{"formula": "YbFe4Ge2", "sg": "P42/mnm", "xc": "DFT (r2SCAN)", "density [g/cm3]": 8.48, "energy above the convex hull of competing phases [meV per atom]": 75, "E_coh [eV per atom]": 4.27, "D(E_F) [per eV per atom]": 0.70}
{"formula": "K2LiCrF6", "sg": "Fm-3m", "xc": "r2SCAN+rVV10", "density [g/cm3]": 3.40, "energy above the convex hull of competing phases [meV per atom]": -43, "E_coh [eV per atom]": 4.49}
{"formula": "triclinic Li2Pd2O3", "sg": "P-1", "xc": "DFT (r2SCAN)", "heat of formation [eV per atom]": -1.2}
{"formula": "cubic CaTcO3", "sg": "Pm-3m", "xc": "DFT (r2SCAN)", "net spin moment [μB/atom]": 0.0}
{"formula": "Th2PuO6", "sg": "P-3m1", "xc": "DFT (r2SCAN)", "average volume per atom [Å3/atom]": 14}
{"formula": "rhombohedral NaBi(BO3)2", "sg": "R-3c", "xc": "hybrid DFT (HSE06)", "theoretical electronic band gap [eV]": 3.2}
{"formula": "tetragonal Pb2OF2", "sg": "P42/nmc", "experimental value": "volume 19.02 Å³/atom (diffraction)", "xc": "DFT (r2SCAN)", "average volume per atom [Å3/atom]": 19}
{"formula": "orthorhombic PbMnO(BO3)", "sg": "Pnma", "xc": "PBEsol+DMFT at 600 K, paramagnetic", "maximum instantaneous local moment along a single axis (DMFT) [μ_B]": 3.98, "largest long-time local moment (z component, paramagnetic DMFT) [μ_B]": 3.9, "DMFT band gap in the paramagnetic phase [eV]": 2.1}
{"formula": "NaCaPt2Cd", "sg": "Imm2", "xc": "DFT (r2SCAN)", "heat of formation [eV per atom]": -0.6}
{"formula": "tetragonal Tl2ZnSiTe4", "sg": "I-42m", "xc": "r2SCAN+rVV10", "density [g/cm3]": 6.95, "energy above the convex hull of competing phases [meV per atom]": -12, "E_coh [eV per atom]": 3.00}
{"formula": "stibnite Sb2S3", "sg": "Pnma", "experimental value": "band gap 1.7 eV (antimonite)", "xc": "hybrid DFT (HSE06)", "theoretical electronic band gap [eV]": 1.8}
{"formula": "SrAgAs", "sg": "P-6m2", "xc": "HSEsol", "theoretical electronic band gap [eV]": 0.0}
{"formula": "Ca3SbN", "sg": "Pm-3m", "xc": "r2SCAN+rVV10", "density [g/cm3]": 3.77, "energy above the convex hull of competing phases [meV per atom]": -136, "E_coh [eV per atom]": 4.18}
{"formula": "trigonal Ca2Y2Te5", "sg": "P-3m1", "xc": "r2SCAN+rVV10", "density [g/cm3]": 4.95, "energy above the convex hull of competing phases [meV per atom]": 42, "E_coh [eV per atom]": 4.60}
{"formula": "trigonal LuAgSe2", "sg": "P3m1", "xc": "DFT (r2SCAN)", "average volume per atom [Å3/atom]": 26}
{"formula": "Rh2MnPb", "sg": "Fm-3m", "experimental value": "saturation moment per atom 1.03 μB (saturation magnetisation)", "xc": "DFT-PBE", "site magnetic moment (max.) [μ_B]": 3.88, "saturation magnetic polarisation J_s [T]": 0.86, "unsigned degree of spin polarisation at E_F [%]": 29, "energy of the lowest non-ferromagnetic order relative to the ferromagnetic state [meV per magnetic atom]": 58}